DFT-PBEsol gives In<sub>6</sub>PNAs<sub>4</sub> (No. 25) (superlattice with 2/2 periodicity) a volume of 25.2 Å³/atom. DFT (r2SCAN) predicts that MoWCSi (No. 156) has a volume of 12.6 Å³/atom. DFT-PBE gives Sn<sub>4</sub>Ni<sub>7</sub> (No. 187) a volume of 14.9 Å³/atom. PET-OMat-S (machine-learned potential) predicts that MoN (molybdenum mononitride) (No. 194) has a volume of 10.1 Å³/atom. Experiment gives MoN (P63mc) a volume of 10.01 Å³/atom (diffraction).